When rhombohedral AlBa2Cu [R3m] is calculated with rev-vdW-DF2, the calculated band gap is 0.0 eV.

We ran DFT (PBEsol) on CaO and found that its formation energy is -3.1 eV/atom. Experimentally, CaO (Fm-3m) has a formation enthalpy of -635.5 kJ/mol, or -3.293 eV/atom (NaCl type).

When cubic CMn3Zn [Pm-3m] is calculated with DFT (PBEsol), the calculated band gap is 0.0 eV.

When tetragonal Mo2NiRu [I4/mmm] is calculated with r2SCAN meta-GGA, the calculated band gap is 0.0 eV.

We ran r2SCAN meta-GGA on monoclinic CrCuTe4 [P2/m] ((100) biaxial strain, ε = +1.5%) (remark: without LO-TO splitting) and found that its highest zone-center phonon frequency is 229 cm-1.

When tetragonal GeTiV [P4/nmm] is calculated with DFT-LDA, the density of states within about 0.2 eV of the Fermi level is 0.564 states/eV per atom.

We ran GW (G0W0 from r2SCAN) on spinel MgSc2Se4 [Fd-3m] and found that its calculated band gap is 2.6 eV. Experiment gives it a band gap of 2.3 eV (powder, optical absorption).

When tetragonal GeNi [P4/nmm] is calculated with HSE06 hybrid DFT, the volume is 13 Å³/atom. When GeNi (Pnma) is measured, the volume is 13.40 Å³/atom (diffraction).

When rhombohedral NaRhTe2 [R-3m] is calculated with TM, the formation energy is -0.6 eV/atom.

When MgPb2SnS4 [P2/m] (+2.4% uniaxial strain along [100], other dimensions held) is calculated with HISS, the calculated smallest direct gap is 0.417 eV.

We ran DFT (PBEsol) on AgCuAl6 [Cmmm] and found that its phonon-limited resistivity at 300 K is 5 μΩ cm.

We ran SevenNet-l3i5 (machine-learned potential) on tetragonal IrNiTiZn [I-4m2] and found that its shear modulus (Hill average) is 41.89 GPa, its Young's modulus (Hill average) is 117.1 GPa, its elastic constant C11 is 224.6 GPa, its elastic constant C12 is 146.0 GPa, its elastic constant C13 is 196.2 GPa and its elastic constant C33 is 247.3 GPa.